Compound	Symmetry	Case	Functional	Remark	Result	measured
BaCuPS4	I-4	-	SevenNet-l3i5 (machine-learned potential)	-	bulk modulus B 32 GPa	-
In3Al2As2Sb3	Cm	biaxial ε_∥ = +2%, (001) plane	PET-OMAD-S (machine-learned potential)	-	E_strain 5.520 meV/atom; average in-plane stress (σ_xx + σ_yy)/2 (tensile > 0) 1.477 GPa	-
C7H8S	P21	biaxial ε_∥ = +1.2%, (010) plane	EV93	-	directionally averaged hole effective mass (harmonic mean) 5.808 m_0	-
Y2C3N6	C2/m	+2.4% biaxial strain in the (001) plane	SCAN	doubtful	directionally averaged hole effective mass (harmonic mean) 1.578 m_0	-
Ir7Ni2	P-31m	lattice fixed to that of Co7Ni2	HISS	-	DOS within ~0.2 eV of E_F 0.613 states/eV per atom	-
Al5WCo4	P4/mmm	-	r2SCAN+rVV10	-	DOS within ~0.2 eV of E_F 0.555 states/eV per atom	-
HoFe3Zn2	P6/mmm	-	DFT (PBEsol)	-	magnetic moment per atom 1.51 Bohr magnetons per atom	-
Cd2Pb	Fm-3m	-	DFT (PBEsol)	-	DOS within ~0.2 eV of E_F 0.316 states/eV per atom; mean Fermi velocity ⟨v_F⟩ 9.778 10⁵ m/s; stiffness matrix element C11 38.11 GPa; stiffness matrix element C12 42.18 GPa; stiffness matrix element C44 -1.68 GPa	-
chalcopyrite CuAlS2	-	-	PET-MAD-S 1.6 (machine-learned potential)	-	V/N 18.4 Å3/atom	volume = 18.57 Å³/atom (diffraction)
Ti2Pt3S4Se6	P3m1	at 2 GPa	r2SCAN+D3(BJ)	-	calculated E_g 0.00 eV	-
AlAg2Cu5	C2/m	-	DFT (r2SCAN)	doubtful: it includes the strain energy of another functional's geometry	ΔE_f 0.02 eV/atom	-
Hf2PdAs4	P-4m2	+2.25% shear, axes [110] and [001]	hybrid DFT (HSE06)	-	calculated E_g 0.00 eV	-
Ca3Ti2O7	Imm2	-	DFT (PBEsol)	-	a 3.831 Å; unit-cell parameter b 19.29 Å; cell parameter along the c axis 3.894 Å; density 3.786 g/cm^3; average nearest-neighbor distance ⟨d_NN⟩ 1.990 Å	Ca3Ti2O7 (Cmc21): density = 3.75 g/cm³ (annealed at 1200 C)
FeAl5	P-62m	ferromagnetic (0001) planes stacked antiferromagnetically	DFT (PBEsol)	-	V/N 14.2 Å3/atom	-
La4PTe2S	P2/m	-	DFT (r2SCAN)	-	DOS within ~0.2 eV of E_F 0.435 states/eV per atom; Voigt–Reuss–Hill shear modulus 37.01 GPa; VRH Young's modulus 93.64 GPa; Voigt-Reuss-Hill Poisson ratio ν_VRH 0.265; longitudinal acoustic velocity (polycrystalline average) 4.398 km s⁻¹; polycrystalline transverse sound velocity 2.487 km s⁻¹	-
scheelite CaWO4	-	-	PET-OMat-S (machine-learned potential)	-	stiffness matrix element C44 22.29 GPa; Voigt-Reuss-Hill Poisson ratio ν_VRH 0.398; longitudinal acoustic velocity (polycrystalline average) 4.018 km s⁻¹; polycrystalline transverse sound velocity 1.656 km s⁻¹; Debye temperature Θ_D from the average sound velocity 233.9 K	C44 = 35.2 GPa (1.5 K, ultrasound velocities), Poisson's ratio = 0.31 (tetragonal, 293 K, Hill average of measured adiabatic single-crystal elastic constants), longitudinal speed of sound = 4.616 km/s (tetragonal, 293 K, Hill average of single-crystal elastic constants), transverse speed of sound = 2.466 km/s (tetragonal, 293 K, Hill average of measured adiabatic single-crystal elastic constants), Debye temperature = 246.5 K (from elastic constants extrapolated to 0 K, counting 2 ions (Ca, WO4) per formula unit)
WPt3Se8	C2/m	-	rev-vdW-DF2	-	ΔE_f -0.27 eV/atom	-
LaPdSb	P63/mmc	-	PET-MAD-S 1.6 (machine-learned potential)	-	V/N 25.6 Å3/atom	-
SnMgSe2	Pmc21	lattice fixed to that of PbMgSe2	DFT (r2SCAN)	doubtful	CBM effective mass 0.52 m_0	-
Mg2Sn5S5Se2	R3m	biaxial ε_∥ = -0.8%, (10-10) plane	hybrid DFT (HSE06)	-	calculated E_g 0.00 eV	-
Lu2Fe2O3Se2	I4/mmm	lattice fixed to that of Pr2Fe2O3Se2	hybrid DFT (HSE06)	-	magnetic moment per atom 0.89 Bohr magnetons per atom	-
LaRhPdSbAs	P4/nmm	-4.5% (001) biaxial strain, out-of-plane dimension fixed	DFT (r2SCAN)	-	average in-plane stress (σ_xx + σ_yy)/2 (tensile > 0) -15.20 GPa	-
Mo3PtS7Te	Pm	+1.2% strain applied along the [100] axis	OFR2	-	DOS within ~0.4 eV of E_F 0.155 states/eV per atom	-
Ca3La3As2PS3	Cm	-	hybrid DFT (HSE06)	-	calculated E_g 1.30 eV	-
Sr2Pd2TeSeO12	C2	-	hybrid DFT (HSE06)	-	density 5.384 g/cm^3; average nearest-neighbor distance ⟨d_NN⟩ 1.941 Å; a 11.97 Å; unit-cell parameter b 8.812 Å; cell parameter along the c axis 5.077 Å; conventional unit cell angle β 115.1 °	-
SrAuAl2Ge	I4mm	at a pressure of 0.5 GPa	DFT (PBEsol)	-	DOS within ~0.2 eV of E_F 0.249 states/eV per atom	-
Ca2AlNS2	Cmc21	-	GW (G₀W₀@r2SCAN)	-	calculated E_g 4.52 eV	-
Ta3TiW2C3	P3m1	-	hybrid DFT (HSE06)	-	ΔE_f -0.56 eV/atom	-
C14H18Br2At2N2	P-1	-	PET-MAD-S 1.6 (machine-learned potential)	-	V/N 13.9 Å3/atom	-
GdAgS2	I41md	-	hybrid DFT (HSE06)	-	directionally averaged hole effective mass (harmonic mean) 0.508 m_0; largest local magnetic moment (spin contribution) 6.965 Bohr magnetons	-
Zn3CuS4	P-43m	-	SevenNet-0 (machine-learned potential)	-	bulk modulus B 74 GPa	-
B4N3P	Amm2	-	r2SCAN0	-	V/N 7.2 Å3/atom	-